Computed values

Within r2SCAN with spin–orbit coupling, free carriers (electrons) in La₃AlO₆ (space group Cmc2₁) is found to have a Seebeck coefficient α for a doping density of 1e+18/cm³ at 300 K of -606 μV K⁻¹, a Seebeck coefficient α for a doping density of 1e+19/cm³ at 300 K of -410 μV K⁻¹, a Seebeck coefficient α for a doping density of 1e+20/cm³ at 300 K of -232 μV K⁻¹ and a Seebeck coefficient α for a doping density of 1e+21/cm³ at 300 K of -103 μV K⁻¹.

Within HSE06 with spin–orbit coupling, holes in La3Zn2Sb3O14 (space group R-3m) is found to have a peak thermoelectric power factor per relaxation time at 300 K of 13 ×10¹⁰ W/(m K² s), a peak thermoelectric power factor per relaxation time at 600 K of 26 ×10¹⁰ W/(m K² s) and a peak thermoelectric power factor per relaxation time at 900 K of 31 ×10¹⁰ W/(m K² s).

CdZn₄Se₄S (space group Imm2) was studied in r2SCAN meta-GGA, where its strongest infrared line wavenumber equals 201 cm-1, its integrated IR intensity (strongest peak) equals 375 km/mol, its sum of IR intensities equals 1987 km/mol and its highest polar LO phonon frequency equals 326 cm-1.

Within r2SCAN meta-GGA, SrZrGe₂O₇ (space group C2) is found to have an upper bound on the polarization switching barrier of 446 meV atom⁻¹, an upper bound on the ideal switching field of 135 MV/cm and an energy of the nonpolar reference structure relative to the polar phase of 446 meV atom⁻¹.

CuAl₂CrTi₂S₈ (space group Cm) (T/K = 300) was studied in r2SCAN meta-GGA, where its wavenumber below which modes carry 50% of the heat in a polycrystal with 100 nm grains equals 70 cm-1 and its wavenumber below which modes carry 90% of the heat in a polycrystal with 100 nm grains equals 159 cm-1.

Within r2SCAN meta-GGA, EuBi₂O₄Cl (space group P4/mmm) (T/K = 600) is found to have a wavenumber below which modes carry 50% of the heat in a polycrystal with 100 nm grains of 70 cm-1 and a wavenumber below which modes carry 90% of the heat in a polycrystal with 100 nm grains of 337 cm-1.

Within r2SCAN meta-GGA, Sr₂ZnN₂ (space group I4/mmm) (T/K = 300) is found to have a median free path of the heat carriers of 23 nm, a median phonon group velocity (heat-carrying modes) of 2.5 km/s and a median lifetime of the phonons responsible for heat conduction of 9.8 ps.

YAlIrO₆ (space group P-31c) was studied in r2SCAN meta-GGA, where its rms displacement of Y along c at 298 K equals 0.062 angstrom, its square root of the mean-square displacement (MSD) of Y along an axis normal to c at 298 K equals 0.076 angstrom, its rms displacement of Al along c at 298 K equals 0.074 angstrom, its square root of the mean-square displacement (MSD) of Al along an axis normal to c at 298 K equals 0.061 angstrom, its rms displacement of Ir along c at 298 K equals 0.062 angstrom and its square root of the mean-square displacement (MSD) of Ir along an axis normal to c at 298 K equals 0.051 angstrom.

Within r2SCAN+U, FePO₄-II is found to have a u_rms(O) along a at 298 K of 0.077 angstrom, an RMS atomic displacement (O, b axis, 298 K) of 0.076 angstrom and an rms displacement of O along c at 298 K of 0.078 angstrom.

Sr₅Te₄Se (space group I4/mmm) was studied in r2SCAN+rVV10, where its largest phonon frequency in the Brillouin zone equals 186 cm-1, its highest LO phonon frequency at Γ equals 186 cm-1, its average phonon frequency ⟨ω⟩ equals 101 cm-1, its Debye temperature from the mean phonon frequency equals 194 K, its maximum phonon gap equals 0 cm-1 and its zero-point energy (ZPE) equals 18.8 meV atom⁻¹.

Ca₂PdO₄ (space group Pbam) (T/K = 300) was studied in r2SCAN meta-GGA, where its κ_lat equals 16 W/m-K, its κ_lat without phonon-isotope scattering equals 16 W/m-K, its lattice thermal conductivity at a grain size of 100 nm equals 9.7 W/m-K, its lattice thermal diffusivity αL equals 6.0 mm²/s, its volumetric specific heat at constant volume equals 2.61 MJ/(m³ K) and its specific-heat-weighted anharmonic phonon linewidth in percent of frequency equals 1.1.

AgSc(SeO₄)₂ (space group C2/m) was studied in r2SCAN meta-GGA, where its low-frequency dielectric constant equals 9.6.

Within r2SCAN with spin–orbit coupling, free carriers (electrons) in orthorhombic perovskite BiInO₃ (space group Pna2₁) is found to have a Seebeck coefficient α for a doping density of 1e+18/cm³ at 600 K of -747 μV K⁻¹, a Seebeck coefficient α for a doping density of 1e+19/cm³ at 600 K of -548 μV K⁻¹, a Seebeck coefficient α for a doping density of 1e+20/cm³ at 600 K of -351 μV K⁻¹ and a Seebeck coefficient α for a doping density of 1e+21/cm³ at 600 K of -160 μV K⁻¹.

WSe₂ (space group P-6m2) was studied in r2SCAN meta-GGA, where its refractive index for light polarized perpendicular to the c axis equals 3.790 and its index of refraction for c-polarized light equals 2.469. In the lab, WSe2 (P63/mmc) shows a refractive index of 3.99 (at 1550 nm, in the basal plane, spectroscopic ellipsometry) and a refractive index of 4.5.

P-type carriers in BaCa₂P₂ (space group P-3m1) was studied in HSE06 with spin–orbit coupling, where its Seebeck coefficient α for a doping density of 1e+18/cm³ at 300 K equals 656 μV K⁻¹, its Seebeck coefficient α for a doping density of 1e+19/cm³ at 300 K equals 460 μV K⁻¹, its Seebeck coefficient α for a doping density of 1e+20/cm³ at 300 K equals 283 μV K⁻¹ and its Seebeck coefficient α for a doping density of 1e+21/cm³ at 300 K equals 154 μV K⁻¹.

Cu₂ZnTiS₄ (space group I-42m) was studied in r2SCAN meta-GGA (remark: signs depend on the cell's orientation), where its optical-phonon contribution to the Pockels tensor element r41 equals 1.19 pm/V and its optical-phonon contribution to the Pockels tensor element r63 equals 0.44 pm/V.